Calculated properties

compound; space group; case; method; result; experimental value
Ba2ZrSnO6; Fm-3m; at 2 GPa; TASK; theoretical electronic band gap 5.6 eV; BaZr0.5Sn0.5O3 (alloy, Pm-3m) at ambient pressure: band gap 4.2 eV (UV-vis diffuse reflectance at room temperature)
cooperite (PtS); -; at 9 gigapascals; HSEsol; theoretical minimum direct band gap 1.648 eV; PtS (tetragonal, B17, P42/mmc): band gap 0.64 eV (polycrystal, thermal gap, p-type)